Simulation summary

1. ordered GeZr$_{0.5}$Ti$_{0.5}$O$_4$ [P2], biaxially strained by +1.5% in the (001) plane: r²SCAN volume per atom 11.8 A^3/atom
2. NaSb$_2$ [Fd$\bar{3}$m]: GGA-PBEsol volume per atom 29.8 A^3/atom
3. LiCoOSe [R3m], at a pressure of 1.5 GPa: PBE+U volume per atom 12.6 A^3/atom
4. CsBiRe$_2$O$_8$ [P$\bar{3}$m1], biaxially strained by -1.5% in the (0001) plane: r²SCAN volume per atom 21.7 A^3/atom
5. RuNiAl2 [P4/mmm], +0.8% biaxial strain in the (001) plane: GGA-PBEsol volume per atom 12.7 A^3/atom
6. ordered In$_{0.5}$Ga$_{0.5}$Te [P$\bar{6}$m2]: PBEsol+D3(BJ) volume per atom 30.3 A^3/atom
7. SrPbTi$_2$O$_6$ [Fm$\bar{3}$m]: GGA-PBEsol volume per atom 11.9 A^3/atom
8. ordered Zr$_{0.5}$Ti$_{0.5}$Si [Pmm2], at a pressure of 5 GPa: LDA volume per atom 14.9 A^3/atom
9. Na2IrO3 [C2/m]: GGA-PBE volume per atom 11.7 A^3/atom
10. TaHfN [P4/nmm]: PET-OMAD-S (machine-learned potential) volume per atom 14.1 A^3/atom
11. TiGeO$_4$ [Pmn2$_1$]: CHGNet 0.3.0 (machine-learned potential) volume per atom 10.2 A^3/atom
12. In$_2$GaAs$_2$Sb [Imm2]: PET-OMat-S (machine-learned potential) volume per atom 29.7 A^3/atom
13. 21R-SiC, biaxially strained by +2.4% in the (0001) plane: GGA-PBE volume per atom 11.0 A^3/atom [experiment: unstrained SiC (P3m1): volume 10.34 Å³/atom (diffraction)]
14. NiW2 [Fm-3m]: EAM (force field) volume per atom 16.9 A^3/atom
15. NbW$_3$S$_7$Se [Pm], biaxially strained by -2% in the (001) plane: GFN1-xTB (tight binding) volume per atom 16.5 A^3/atom
16. Sr$_2$PbTiO$_6$ [P4mm]: GGA-PBEsol volume per atom 14.1 A^3/atom
17. InAl3P4 [Pm]: MACE-MPA-0 (machine-learned potential) volume per atom 22.2 A^3/atom
18. V2O5 [Pmm2]: GGA-PBEsol volume per atom 10.5 A^3/atom [experiment: V2O5 (Pmmn): volume 12.65 Å³/atom (diffraction)]
19. ordered In$_{0.5}$Ga$_{0.5}$P$_{0.5}$As$_{0.5}$ [Pmm2], biaxially strained by -1% in the (100) plane: PET-MAD-S 1.6+D3(BJ) (machine-learned potential) volume per atom 23.5 A^3/atom
20. LiMnRhO$_4$ [Imma]: PBE+U volume per atom 10.7 A^3/atom
21. HfFe$_2$ [Fd$\bar{3}$m]: r²SCAN volume per atom 14.5 A^3/atom
22. SnMoO$_5$ [Amm2]: LDA volume per atom 13.6 A^3/atom
23. HgZnSb [P4/nmm]: PET-OMAD-S (machine-learned potential) (remark: doubtful: it relaxed to a cell whose proportions differ from the given one's by over 8%) volume per atom 23.5 A^3/atom
24. CaCuV$_4$O$_{12}$ [P$\bar{1}$], biaxially strained by -1.5% in the (001) plane: GGA-PBE volume per atom 13.6 A^3/atom
25. WSO$_6$ [P4mm]: GGA-PBEsol volume per atom 12.0 A^3/atom
26. ZrCl [R-3m]: PBE+D3(BJ) volume per atom 22.2 A^3/atom [experiment: volume 22.37 Å³/atom (diffraction)]
27. Ag4PbP10 [R3m]: GGA-PBEsol volume per atom 20.5 A^3/atom
28. bct Sn [I4/mmm]: PET-OMat-S (machine-learned potential) volume per atom 27.8 A^3/atom [experiment: volume 29.51 Å³/atom (diffraction)]
29. ordered W$_{0.5}$Mo$_{0.5}$S$_{1.75}$Se$_{0.25}$ [P3m1], at a pressure of 1.5 GPa: PET-OMat-S+D3(BJ) (machine-learned potential) volume per atom 17.3 A^3/atom
30. ordered MgSe$_{0.75}$S$_{0.25}$ [P$\bar{4}$3m]: GGA-PBEsol volume per atom 25.2 A^3/atom
31. rhombohedral LaCoO$_3$: GGA-PBE volume per atom 11.4 A^3/atom [experiment: LaCoO3 (Pm-3m): volume 11.15 Å³/atom (diffraction)]
32. Zn6SeTe5 [P3m1]: Stillinger-Weber (force field) volume per atom 27.4 A^3/atom